Calculated properties

LaYSc2Pt4 (P4/mmm) / GGA-PBEsol / volume per atom: 19.6 Å³ per atom
HfZrAu2 (P4mm) / GGA-PBEsol / volume per atom: 19.1 Å³ per atom
Cd2Ge (Fm-3m) / PET-OMat-S (machine-learned potential) / volume per atom: 24.1 Å³ per atom
VZnPt7 (Imm2) / r²SCAN / volume per atom: 14.8 Å³ per atom
MoTaNbAlC3 (Pm) / GGA-PBEsol / volume per atom: 11.5 Å³ per atom
PdSnS (P213) / HSE / volume per atom: 19.3 Å³ per atom
Ba2Nb2O7 (C2/m) / MACE-MPA-0 (machine-learned potential) / volume per atom: 21.2 Å³ per atom
Ca2Rh2SnSiN2 (P21/m) / r2SCAN+D3(BJ) / volume per atom: 17.0 Å³ per atom
GeSSe (Pmm2) / optB88-vdW (remark: doubtful: it relaxed to a cell whose proportions differ from the given one's by over 8%) / volume per atom: 25.3 Å³ per atom
InGaBP3 (Cm) / HSE / volume per atom: 18.5 Å³ per atom
TaCu2Al (P4/mmm) / PET-OMat-S (machine-learned potential) / volume per atom: 14.0 Å³ per atom
Ba2Cu2O3 (C2/m) / MACE-MPA-0 (machine-learned potential) / volume per atom: 21.9 Å³ per atom
CsRbBr2F2 (I4mm) / HSE / volume per atom: 29.9 Å³ per atom
plutonium monobismuthide (PuBi) (Fm-3m) / BEEF-vdW (remark: not the ground state) / volume per atom: 34.5 Å³ per atom
NaTaN2 (I-42d) / r²SCAN / volume per atom: 15.6 Å³ per atom
Mg2PdAu3Zn10 (Cm) / HSE / volume per atom: 16.4 Å³ per atom
BaCu2InSe2S2 (Fmm2) / MACE-MPA-0 (machine-learned potential) / volume per atom: 24.8 Å³ per atom
LaLu7Si8O28 (P1) / r²SCAN / volume per atom: 11.9 Å³ per atom
ZrSi2C3 (Cm) / HSE / volume per atom: 12.0 Å³ per atom
RhNi3 (P63/mmc) / GGA-PBEsol / volume per atom: 11.3 Å³ per atom
Au2Pd3Sn2 (C2/m) / GGA-PBEsol / volume per atom: 17.1 Å³ per atom
Mg3Au2In (Pmc21) / PET-MAD-S 1.6 (machine-learned potential) / volume per atom: 19.5 Å³ per atom
La4PtCu3 (Pmm2) / MACE-MPA-0 (machine-learned potential) / volume per atom: 25.3 Å³ per atom
Ca4InSnGe4 (P4/m) / GGA-PBEsol / volume per atom: 23.6 Å³ per atom
Co2Ge (Pnma) / GGA-PBEsol / volume per atom: 11.1 Å³ per atom
Rh2Co5 (R-3m) / r²SCAN / volume per atom: 11.9 Å³ per atom
K4AuCuAs2 (C2/m) / HSE / volume per atom: 29.1 Å³ per atom
In3GaSe4 (Pm-3m) / optB88-vdW / volume per atom: 25.3 Å³ per atom
Ir2AlGaO8 (Imm2) / HISS / volume per atom: 9.8 Å³ per atom
MgGa2 (I4/mmm) / GAM / volume per atom: 18.6 Å³ per atom; vs experimental value: MgGa2 (P63/mmc): volume = 19.01 Å³/atom (diffraction)
AcOH (R-3m) / GGA-PBEsol / volume per atom: 17.2 Å³ per atom
AlTiSiN (P63mc) / PET-OMAD-S (machine-learned potential) / volume per atom: 11.9 Å³ per atom